crystal	symmetry	system	theory	calculated band gap [eV]	measured
WSSe	P-3m1	+1.2% uniaxial strain along [1-100]	GW (G₀W₀@PBE)	1.11	WSSe (P3m1): optical gap 1.84 eV (film, 1 layer, photoluminescence band centre)
Li6NBr3	Fm-3m	pressurized to 4 GPa	rSCAN	3.09	-
W3NbS8	P-6m2	biaxial ε∥ = +1.5%, (0001) plane	PBE+D3(BJ)	0.00	-
Zn2PbGeO6	R3	-	r²SCAN	0.55	-